Computed values

DFT-PBEsol gives Y$_{2}$S$_{2}$Se (space group No. 12) a formation enthalpy of -2.04 eV atom⁻¹.
TASK predicts that ordered Zn$_{0.5}$Cd$_{0.5}$Se$_{2}$ (space group No. 14) has a calculated band-gap energy of 1.61 eV.
vdW-DF2 gives α-krypton(II) fluoride (space group No. 139) (under 0.5 GPa pressure) a m$_{e}$* of 1.12 m₀.
r2SCAN+rVV10 predicts that ordered PdSe$_{0.5}$S$_{1.5}$ (space group No. 4) ((001) in-plane biaxial strain of -1.6%) has a volume of 19.7 Å³ per atom.
SCAN+rVV10 predicts that AuAg (space group No. 11) has a density of states N(E) averaged over approximately E$_{F}$ ± 0.2 eV of 0.246 states/eV per atom and a mean magnitude of the group velocity on the Fermi surface of 12.14 10⁵ m/s.
In experiments on WSe2 (single layer, P63/mmc), the hole mass is 0.54 m_e (monolayer, film, ARPES). GFN1-xTB (tight binding) predicts that WSe2 (space group P-6m2) (at 1.5 GPa) has a m$_{h}$* (harmonic average over directions) of 0.773 m₀.
optPBE-vdW predicts that Pb$_{3}$S$_{2}$Te (space group No. 12) (ordered Immm structure) has a volume of 30.3 Å³ per atom.
DFT-PBEsol gives Ba$_{2}$ZnS$_{3}$ (space group No. 62) ((001) in-plane biaxial strain of +1.6%) a m$_{e}$* of 0.56 m₀.
r2SCAN+D4 gives C$_{4}$H$_{8}$N$_{10}$S$_{8}$ (space group No. 2) a volume of 13.5 Å³ per atom.
MACE-MPA-0 (machine-learned potential) gives CrRuGa (space group No. 156) a K$_{0}$ of 169 GPa.
When Mn2AlB2 (Cmmm) is measured, the volume is 9.35 Å³/atom (diffraction). DFT-PBEsol gives Mn2AlB2 MAB phase (space group Cmmm) a volume of 8.8 Å³ per atom.
hybrid DFT (HSE06) gives URh2Sn2 (space group No. 139) (remark: not the ground state) a density of states N(E) averaged over approximately E$_{F}$ ± 0.4 eV of 0.381 states/eV per atom and a maximum local spin moment of 2.906 μB.
DFT (r2SCAN) predicts that CaCrF$_{6}$ (space group No. 225) has a calculated band-gap energy of 0.00 eV.
hybrid DFT (HSE06) gives Co$_{3}$Ga (space group No. 63) (non-spin-polarized) a density of states N(E) averaged over approximately E$_{F}$ ± 0.2 eV of 0.482 states/eV per atom and an energy relative to the ferromagnetically initialized state of 1103 meV per Co atom.
GFN1-xTB (tight binding) gives AlGa3P2As2 (space group Cm) (at 3 GPa) a volume of 21.7 Å³ per atom.
DFT (r2SCAN) predicts that C$_{7}$H$_{5}$P (space group No. 7) (uniaxial [010] strain of -0.5%) (remark: doubtful: the cell may not be fully relaxed) has a m$_{e}$* of 2.47 m₀.
DFT (LDA) gives CoNi$_{4}$Cu$_{2}$ (space group No. 12) (remark: doubtful: it includes the strain energy of another functional's geometry) a formation enthalpy of 0.05 eV atom⁻¹.
DFT (r2SCAN) predicts that Ta$_{5}$Al (space group No. 12) (under 6 GPa pressure) has a density of states N(E) averaged over approximately E$_{F}$ ± 0.2 eV of 0.714 states/eV per atom.
TM predicts that CrFCl$_{2}$ (space group No. 71) has a maximum local spin moment of 2.836 μB.
hybrid DFT (HSE06) gives AgAuN2O6 (space group P2) a calculated band-gap energy of 2.52 eV.
DFT (LDA) gives Cs$_{2}$KMoCl$_{6}$ (space group No. 225) (remark: doubtful: the result may have an error that comes from the set-up or the analysis) a maximum local spin moment of 1.931 μB.
hybrid DFT (HSE06) gives TaVO$_{5}$ (space group No. 26) a calculated band-gap energy of 2.99 eV.
OFR2 predicts that AgCO$_{3}$ (space group No. 167) ((0001) in-plane biaxial strain of +2%) has a calculated band-gap energy of 0.00 eV.
DFT-PBEsol predicts that Co$_{6}$BGa$_{2}$ (space group No. 189) has a formation enthalpy of -0.15 eV atom⁻¹.